BaNbSbO6 (Cm, no. 8); GW (G₀W₀@PBEsol); calculated electronic band gap 4.93 eV
HfTa3Rh4 (Cm, no. 8), +1.6% biaxial strain in the (001) plane, other dimensions held; r²SCAN; calculated electronic band gap 0.00 eV
V2PdAsS4 (P-3m1, no. 164); HSE; calculated electronic band gap 0.00 eV
NbRh5 (Cmmm); HSE; calculated electronic band gap 0.00 eV
ordered SnSe0.5Te0.5 (Pmmn, no. 59), on the lattice of Pb2SeTe; HSE; calculated electronic band gap 0.29 eV
ordered Mg0.5Cd0.5S (P3m1, no. 156), -3% uniaxial strain along [1-100]; HSE; calculated electronic band gap 2.78 eV
LaCo2Ge2 (I4/mmm, no. 139); r²SCAN; calculated electronic band gap 0.00 eV
LiIn3Mn4Sn4 (I4mm, no. 107); HSE; calculated electronic band gap 0.00 eV
KNaLiVSe4 (I-4, no. 82); HSEsol; calculated electronic band gap 1.85 eV
ScInAl2N4 (R-3m), at 7.5 GPa; GGA-PBEsol; calculated electronic band gap 1.43 eV
AcZn2PN4 (I-42m); GGA-PBEsol; calculated electronic band gap 1.46 eV
Zn2GeSiP4 (I-4); DSH; calculated electronic band gap 1.94 eV
ordered Si0.25Ge0.75O2 (P1, no. 1); HSE; calculated electronic band gap 6.13 eV
VNiAs (P-62m, no. 189); HSE; calculated electronic band gap 0.00 eV
β-TeO3, at 6 GPa; sX-LDA; calculated electronic band gap 3.07 eV; vs observed: TeO3 (R-3c) at ambient pressure: optical gap = 3.1 eV (at an unstated temperature, by diffuse reflectance)
AuPbBi (P3m1), on the lattice of AuSnBi; HSE; calculated electronic band gap 0.00 eV